* Sn2Se3 [#167], (10-11) surface plane, 5.8 Å thick: r2SCAN ionization potential 5.23 eV
* Ga3NbTi4 [#140]: SevenNet-l3i5 (machine-learned potential) (remark: without LO-TO splitting) ω_max(Γ) 307 cm^-1
* Zn4AgCa2Ge3 [#115], Zn_Ca⁰, 30-atom supercell: r2SCAN density of electronic states g(E) within roughly 0.4 eV on either side of the Fermi level 0.239 states/eV per atom
* Cd4SSe3 [#156], Ga_Cd (site 3 of 8), substitution level 1/24: vdW-DF-cx (remark: doubtful) total magnetic moment per cell 0.332 μ_B, maximum local spin moment 0.057 μ_B
* Zn2Hg2Cd3S7 [#8], Ga_Hg (site 1 of 2), substitution level 1/6: PBEsol computed widest band gap in the vicinity of the Fermi level 0.388 eV, computed HOMO-LUMO gap 0.000 eV
* Y6Rh5Cu [Cmmm], (010) surface, 7.2 Å film: PBEsol specific surface energy 1.41 J/m^2
* Np4AsP3 [#229]: PBEsol bulk modulus 114 GPa
* Ag4Au5Ge [#123], (1 0 1) surface plane, 8.6 Å thick: r2SCAN ⟨dNN⟩ 2.798 Å, vertical distance between the film's topmost and bottommost nuclei 8.254 Å, shortest interatomic distance 2.698 Å
* CsHg2TlTe3Se [P1]: HSE06 computed VBM–CBM gap 1.92 eV
* PtBaTeO6 [#149], (11-20) surface plane, 5.3 Å thick: HSE06 (remark: doubtful: the cells may differ in a second way, such as a distortion that only some of them made, so their differences needn't come from the stated change) EA 5.36 eV
* Sr2OTe [#129]: HSE06 a-axis length 4.778 Å, c-axis lattice parameter 9.521 Å
* Ga4PdLa [#63], (1 1 0) surface plane, 12.5 Å thick: PBEsol (remark: doubtful) density of electronic states g(E) within roughly 0.2 eV on either side of the Fermi level 0.390 states/eV per atom
* pyrite-type ZnO2, Al_Zn, substitution level 1/16: M05 computed widest band gap in the vicinity of the Fermi level 3.759 eV, computed HOMO-LUMO gap 0.000 eV, total magnetic moment per cell 1 μ_B, maximum local spin moment 0.060 μ_B [measured: ZnO2 (Pa-3): band gap 4.5 eV (nanostructure, optical measurement)]
* Hg3BeTe4 [#121], (1 0 0) surface plane, 15.7 Å thick: TASK (remark: doubtful: the cells may differ in a second way, such as a distortion that only some of them made, so their differences needn't come from the stated change) EA 3.81 eV
* rutile IrO2, Co_Ir, doped with 25% cobalt: r2SCAN density of electronic states g(E) within roughly 0.4 eV on either side of the Fermi level 0.455 states/eV per atom
* Al2ZnCu4Mn [#123], Cd_Al (next to 8 Cu and 4 Mn), substitution level 1/8: r2SCAN (remark: doubtful: it relaxed to a cell whose proportions differ from the given one's by over 8%) density of electronic states g(E) within roughly 0.4 eV on either side of the Fermi level 0.292 states/eV per atom, spin polarisation in the vicinity of the Fermi level -15.13 %, total magnetic moment per cell 16.21 μ_B, maximum local spin moment 3.944 μ_B
* W4B3, slab cut parallel to the (010) plane, with a thickness of about 8 Å: HSE06 E_vac − EF 4.68 eV
* FeMn2B2 [#127], (1 0 1) surface plane, 6.4 Å thick: PBEsol net magnetization 0.99 μ_B/atom
* AlSr [#63], Al_Sr⁰, Al-rich case, periodic cell with 32 atoms: r2SCAN formation enthalpy -0.19 eV
* NbBa2Li3N4 [#15]: r²SCANh computed widest band gap in the vicinity of the Fermi level 3.461 eV, computed HOMO-LUMO gap 3.461 eV
* X2-Y2SiO5: PBEsol ΔHf -3.49 eV per atom [measured: formation enthalpy -2868 kJ/mol (high-temperature drop solution calorimetry)]
* Pt2Fe [#139]: HSE06 net magnetization 1.35 μ_B/atom
* InAl5As6 [#157]: TASK computed VBM–CBM gap 2.43 eV
* CuRh2Si [#225], Zn_Cu, substitution level 1/8: optB86b-vdW density of electronic states g(E) within roughly 0.4 eV on either side of the Fermi level 0.380 states/eV per atom
* YFBr2, V_Y⁰ in a sheet, 36-atom supercell: AM05 EA 6.26 eV
* Ti2Hf4SiGe3 [#8]: r2SCAN avg. distance from Si to its 9 NNs 2.650 Å, avg. distance from Ge to its 9 NNs 2.783 Å
* NaPoSe2 [I41/amd], (101) surface, 16.0 Å film: r²SCAN+D3(BJ)+SOC (remark: doubtful: it includes the strain energy of another functional's geometry) specific surface energy 0.40 J/m^2
* Hf2ZrSe6, neutral Se vacancy (next to 2 Hf and 1 Zr) in a sheet, 27-atom cell: LAK E_vac − EF 4.66 eV
* LaHCl2 [#160], V_Cl⁰ (site 1 of 2), 28-atom supercell: HSE06+D3(BJ) computed widest band gap in the vicinity of the Fermi level 3.679 eV, computed HOMO-LUMO gap 1.344 eV, total magnetic moment per cell 1 μ_B, maximum local spin moment 0.053 μ_B
* Sr5Pb3F [Fmmm], neutral F interstitial, 36-atom cell, from the pure elements: N12 (remark: doubtful: it includes the strain energy of another functional's geometry) formation enthalpy -4.63 eV
* FrRbCu2Te2 [Cm], (010) surface, 8.7 Å film: MS-B86bl computed VBM–CBM gap 1.97 eV
* powellite (MoCaO4), Co_Ca, doped with 10% cobalt: HSE06 a-axis length 5.229 Å, c-axis lattice parameter 11.37 Å, mean dopant–neighbour distance over the 8 closest atoms 2.420 Å, volume change per atom -1.199 %